Computed values

| Compound | Symmetry | System | Method | Result | measured |
|---|---|---|---|---|---|
| (110)-oriented orthorhombic Al10Ge2O19 surface | Cmc21 | - | DFT (r2SCAN) | surface energy per unit area 1.45 J/m² | - |
| TaO2 | P21/c | (010) surface | DFT (r2SCAN) | surface energy per unit area 1.33 J/m² | - |
| TlAgSe | Pnma | - | r2SCAN+rVV10 | atomic volume 24.1 Å^3/atom | volume 25.11 Å³/atom (diffraction) |
| monoclinic cerium nickel boride (Ce2Ni5B4) | C2/m | - | DFT (r2SCAN) | G-modulus 68 GPa; Young's modulus 177 GPa | - |